As measured, GdVO4 (I41/amd) has a bulk modulus of 114.6 GPa (powder, ultrasonic measurements). We ran DFT (PBEsol) on GdVO$_{4}$ (No. 141) and found that its bulk modulus is 132 GPa.

In the lab, YNi2B2C (I4/mmm) shows a bulk modulus of 180 GPa (body-centred tetragonal borocarbide, single crystal, resonant ultrasound spectroscopy). We ran optB86b-vdW on YNi2B2C (I4/mmm) and found that its bulk modulus is 191 GPa.

Experiment gives Be4Si2O7(OH)2 (Cmc21) a bulk modulus of 70 GPa (bertrandite, single crystal, isothermal, static compression). We ran PBE, Reuss's bound, as under hydrostatic pressure on Be4Si2O7(OH)2 (Cmc21) and found that its bulk modulus is 71 GPa.

When Zr$_{3}$Al (No. 221) is calculated with revPBE, the bulk modulus is 96 GPa.